{"formula": "Al3Ag2La", "sg": "P6/mmm, hexagonal", "xc": "r²SCAN", "net spin moment [μB/atom]": 0.0}
{"formula": "wurtz-stannite ZnCu2SiS4", "xc": "HSE06", "calculated direct band gap [eV]": 2.72, "experimental value": "smallest direct gap 3.32 eV (wurtz-stannite, 300 K)"}
{"formula": "diamond cubic Si", "xc": "r2SCAN+rVV10", "calculated direct band gap [eV]": 2.73, "experimental value": "smallest direct gap 3.4 eV (298 K, at Γ)"}
{"formula": "half-Heusler MnNiSb", "sg": "F-43m", "xc": "the RPA on a second structure type (on r2SCAN's orbitals)", "relative energy of the ZrBeSi-type phase in the random-phase approximation [meV atom⁻¹]": 163, "absolute RPA energy difference relative to the ZrBeSi-type structure [meV atom⁻¹]": 163}
{"formula": "NiLi2Ge2(001) surface", "sg": "I4_1/amd, tetragonal", "case": "no spin", "xc": "r²SCAN", "WF [eV]": 3.1}
{"formula": "quadruple perovskite Ru4Cu3SrO12", "xc": "r²SCAN", "crystallographic density D_x [g/cm3]": 7.04, "energy relative to the most stable decomposition products [meV atom⁻¹]": -1, "cohesion energy [eV/atom]": 4.92, "DOS at the Fermi level [per eV per atom]": 0.31}
{"formula": "Co2BiO6", "sg": "P-31m, trigonal", "xc": "r2SCAN+U", "net spin moment [μB/atom]": 0.1}
{"formula": "Ti2PbCaO6", "sg": "Pmn2_1, orthorhombic", "xc": "r²SCAN", "net spin moment [μB/atom]": 0.0}
{"formula": "BiCrO3", "sg": "Pnma", "xc": "r2SCAN+U", "V/N [Å3/atom]": 12, "experimental value": "BiCrO3 (C2/c): volume 11.79 Å³/atom (130 K, diffraction)"}
{"formula": "NbRhSr2O6", "sg": "R-3, rhombohedral", "xc": "r²SCAN", "formation enthalpy [eV/atom]": -2.7}
{"formula": "AlZnAg6", "sg": "P-6m2, hexagonal", "xc": "r²SCAN", "incompressibility [GPa]": 107}
{"formula": "CdO(100) surface", "sg": "Fm-3m, cubic", "xc": "r²SCAN", "ionization energy [eV]": 5.0}